First-principles data

IrPtGe$_{2}$Si$_{2}$ (space group #166); MACE-MPA-0 (machine-learned potential); formation energy -0.35 eV per atom
CrMn$_{2}$Fe (space group #225); vdW-DF-C09 (remark: doubtful); magnetic moment 1.10 μB per atom
Li3Y3Pd2PtSi3 (space group Cm), Cm order; PBEsol; hole mass (harmonic mean over directions) 0.289 m_e; energy relative to the Imm2 order -0.095 meV/atom
C$_{20}$H$_{17}$N$_{3}$O$_{3}$ (space group #1), at 1 GPa; HSE06+D3(BJ) (remark: doubtful: the cell isn't fully relaxed); calculated band gap 4.17 eV
Ir$_{8}$Li$_{3}$ZnGe$_{4}$ (space group #139), with the lattice vectors of Co$_{8}$Li$_{3}$ZnGe$_{4}$; r2SCAN; density of states within about 0.4 eV of the Fermi level 0.161 states/eV per atom; shear modulus (Hill average) 181.6 GPa; Young's modulus (Hill average) 479.2 GPa; elastic constant C11 694.2 GPa; elastic constant C12 331.3 GPa; elastic constant C13 297.8 GPa
Ga$_{2}$AlN$_{2}$P (space group #44); PBEsol; density of states within about 0.2 eV of the Fermi level 0.056 states/eV per atom
HfTaSnTe$_{6}$ (space group #156), under uniaxial strain of +3% in the [11$\bar{2}$0] direction, other dimensions fixed; r2SCAN+D3(BJ); density of states within about 0.2 eV of the Fermi level 0.419 states/eV per atom; energy relative to the unstrained cell 6.452 meV/atom; uniaxial stress, positive in tension 2.210 GPa
BS (space group #194); BEEF-vdW; formation energy 0.95 eV per atom
ReNi$_{5}$Al (space group #123); LDA; density of states within about 0.4 eV of the Fermi level 0.882 states/eV per atom
Rh$_{4}$Co$_{4}$Hg$_{4}$Al$_{3}$Ga (space group #215); r2SCAN; spin polarisation near the Fermi level -25.99 %; largest spin moment on one atom 1.565 μB
B2 FeRh (space group #221); r2SCAN; elastic constant C12 178.1 GPa; elastic constant C44 105.7 GPa; largest spin moment on one atom 3.382 μB; Poisson's ratio (Hill average) 0.327; longitudinal speed of sound in a polycrystal 5.846 km/s; transverse speed of sound in a polycrystal 2.965 km/s; vs experimental value: ordered moment = 3 μB (CsCl structure, for Fe, neutron scattering)
Ba$_{2}$HfGeO$_{6}$ (space group #123); r2SCAN; volume 13.3 Å³ per atom
Cs$_{4}$Mg$_{2}$Cd$_{2}$Sb$_{3}$P (space group #42), at 1.5 GPa; PBEsol; calculated smallest direct gap 0.381 eV
CoPt7 (space group I4/mmm), +1.6% biaxial strain in the (001) plane; PBEsol; lattice constant a 3.934 Å; lattice constant c 15.22 Å; density 20.08 g/cm³; mean distance to the nearest neighbour 2.707 Å; shortest distance from Co to its first shell of neighbours 2.687 Å; longest distance from Co to its first shell of neighbours 2.782 Å
Hg3Mg5S7Se (space group P3m1); PBEsol; hole mass (harmonic mean over directions) 0.326 m_e
MgZn2Te3 (space group Cm); PBEsol; energy relative to the Cc order 4.871 meV/atom